DFT results

At the DFT-PBEsol level, tetragonal Hf4N2O5 (I4cm, #108) shows a lowest ω_opt(Γ) (< 0 if imaginary) of 97.52 cm-1, a mean high-frequency relative permittivity of 6.051, an isotropically averaged refractive index n(λ → ∞) of 2.460 and an extraordinary minus ordinary refractive index of -0.007.
According to DFT-PBEsol, CsRbH2 (P4/mmm) (+1.2% biaxial strain in the (110) plane) has a cell volume per atom of 24 Å³/atom.
At the r2SCAN+D3(BJ) level, monoclinic tetraphosphorus nonasulfide (P4S9) (P21/c, #14) (uniaxial strain ∥ [100]: +2%) shows a cell volume per atom of 25 Å³/atom. Experimentally, unstrained P4S9 (P21/c) has a volume of 25.03 Å³/atom (diffraction).
According to M08-SO, triclinic C20H10N4O2 (P-1, #2) (at p = 4 GPa) has a theoretical E_g of 4.0 eV.
At the DFT-PBEsol level, Sr2PbS3 (Immm) shows a transverse acoustic velocity v_T in polycrystalline form of 2.519 km s⁻¹ and a Debye temperature Θ_D from the average sound velocity of 280.1 K.
According to HSE12, trigonal ZnSbP (P3m1, #156) has a density of states within about 0.2 eV of the Fermi energy of 0.252 states/eV per atom and a Fermi velocity averaged over the Fermi surface of 10.71 10⁵ m/s.
At the PBEsol+DMFT level, trigonal Fe3Co2 (P-3m1, #164) shows a maximum dynamically screened moment of a d shell in the paramagnetic state of 2.352 μ_B and a max. instantaneous d moment of 2.638 μ_B.
According to SG4, Al2Ga3As5 (Imm2) has a theoretical E_g of 1.0 eV. When Al0.40Ga0.60As (alloy, F-43m) is measured, the band gap is 1.92 eV (film, 296 K, band-edge photoluminescence peak energy, composition by AES).
At the DFT-HSE06 level, titanite-type CaGe2O5 (C2/c, #15) shows a theoretical E_g of 4.6 eV.
At the HSE06+D3 level, alpha-carbon tetrafluoride (at p = 8 GPa) (remark: doubtful: two programs disagree under rVV10) shows a theoretical E_g of 13.0 eV.
At the vdW-DF level, rhombohedral Ba2Cu3 (R-3m, #166) shows a density of states within about 0.2 eV of the Fermi energy of 0.511 states/eV per atom.
According to PET-OMat-S (machine-learned potential), Ca3MgGe6 (Pm) has a formation enthalpy of -0.2 eV atom⁻¹.
At the AM05+SOC level, tetragonal TaMnGa (I4mm, #107) shows a net magnetic moment μ of 0.2 Bohr magnetons per atom.
At the TASK level, tetragonal CdGa2SiAs4 (I-42m, #121) shows a reciprocal of the direction-averaged inverse hole effective mass of 0.178 mₑ.
At the BEEF-vdW level, hexagonal ScTaZr6 (P-6m2, #187) shows a cell volume per atom of 23 Å³/atom.
At the DFT-PBEsol level, rhombohedral MgZn4S3Se2 (R3m, #160) shows an electron effective mass m* of 0.15 mₑ.